TlBiP$_{2}$Se$_{6}$ (P2$_{1}$/c) by hybrid DFT (HSE06) -> calculated direct band gap 1.82 eV; vs observed: band gap 1.23 eV (powder, 295 K, diffuse reflectance)
scheelite-type YVO$_{4}$ by r2SCAN+rVV10 -> cell volume per atom 11.7 Å³/atom; vs observed: YVO4 (I41/amd): volume 13.28 Å³/atom (diffraction)
Lu$_{3}$Sb$_{2}$Se(10-13) slab (P-3m1) by DFT (r2SCAN) -> work function φ 3.36 eV
ordered Zr$_{0.25}$Ti$_{0.75}$N (Cmmm) by DFT (r2SCAN) -> elastic shear modulus 183 GPa, Young's modulus E 451 GPa